First-principles data

compound & space group & case & theory & volume [Å³ per atom] & observed \\
\hline
MgCdS2 & P3m1 & +1% biaxial strain in the (10-10) plane & DFT-PBEsol & 23.9 & - \\
Zr3TiC2Ga2 & #156 & - & SOGGA11 & 16.7 & - \\
baddeleyite TiO2 & - & - & DFT-r2SCAN & 9.7 & volume = 8.68 Å³/atom (diffraction) \\
PbSn5Se6 & C2/m & - & WC & 27.3 & - \\
K2TaBr6 & #225 & - & MACE-MPA-0 (machine-learned potential) & 34.3 & - \\
InTlF6 & #148 & - & DFT (LDA) & 13.4 & - \\
PuGe3 & #123 & - & DFT-PBEsol & 18.2 & - \\
C20H10N4S2 & #2 & at 2 gigapascals & r2SCAN+D3(BJ) & 9.9 & - \\